{"compound": "Co₂Fe₆MnNi", "space_group": "#99", "method": "HSE", "remark": "doubtful: the cell isn't fully relaxed", "cell volume per atom [A^3/atom]": 12.0}
{"compound": "FePt2Pd", "space_group": "Pmmm", "method": "EAM (force field)", "bulk modulus B0 [GPa]": 255}
{"compound": "NaO₅PZr", "space_group": "#15", "system": "(001) plane strained biaxially by +3.6%", "method": "r²SCAN", "remark": "doubtful: two programs disagree under PBEsol", "electron effective mass m* [m_0]": 1.58}
{"compound": "ZrPtSe4", "space_group": "P2/m", "method": "r²SCAN+D3(BJ)", "lattice parameter a [Å]": 6.062, "b-axis lattice constant [Å]": 3.758, "c-axis lattice parameter [Å]": 6.161, "density [g/cm^3]": 7.129, "mean distance to the closest neighbouring atom [Å]": 2.574, "angle between the a and c axes of the conventional cell [°]": 92.17}
{"compound": "Fe₃Pt", "space_group": "#10", "lab value": "Fe3Pt (Pm-3m): volume 12.97 Å³/atom (diffraction)", "method": "PET-OMat-S (machine-learned potential)", "cell volume per atom [A^3/atom]": 13.0}
{"compound": "SrPb5Te6", "space_group": "C2/m", "system": "-1.5% biaxial strain in the (001) plane", "method": "MACE-MPA-0 (machine-learned potential)", "cell volume per atom [A^3/atom]": 35.5}
{"compound": "AlGeHSr", "space_group": "#156", "system": "(101̄0) plane strained biaxially by +2%", "lab value": "unstrained AlGeHSr (P3m1): highest zone-centre phonon 1220 cm⁻¹ (powder, FT-IR absorption in a KBr pellet)", "method": "DFT-LDA", "remark": "without LO-TO splitting", "highest phonon wavenumber at q = 0 (without LO–TO splitting) [cm^-1]": 1230}
{"compound": "B4P3As", "space_group": "R3m", "method": "GGA-PBEsol", "calculated direct gap Eg,dir [eV]": 2.658}
{"compound": "CdSe₂Te₄Zn₅", "space_group": "#156", "method": "MVS", "electron effective mass m* [m_0]": 0.23}
{"compound": "GeBr3", "space_group": "R-3", "system": "on the lattice of GeI3", "method": "mTASK", "remark": "doubtful", "orientationally averaged effective hole mass (harmonic average) [m_0]": 3.061}
{"compound": "BMn", "space_group": "#63", "system": "+3% biaxial strain parallel to (001), zero out-of-plane strain", "method": "r²SCAN", "density of states within about 0.2 eV of the Fermi energy [states/eV per atom]": 0.421, "average vF [10⁵ m/s]": 3.685, "spin polarization near EF [%]": 0.15, "maximum local spin moment [μB]": 2.541}
{"compound": "MoRuCo", "space_group": "P63/mmc", "method": "GGA-PBEsol", "density of states within about 0.2 eV of the Fermi energy [states/eV per atom]": 0.671}